DFT results

Within HSE06, NaBa3N (space group P63/mmc) is found to have a computed band gap of 0.00 eV. Measurements on NaBa3N (P63/mmc) find a band gap of 0 eV (metallic, no gap).

HfTi3C2 (space group P-3m1) was studied in r2SCAN, where its density equals 6.79 g/cm³, its energy above competing phases equals 67 meV/atom, its cohesive energy equals 6.63 eV/atom and its states at Fermi level equals 0.65 per eV per atom.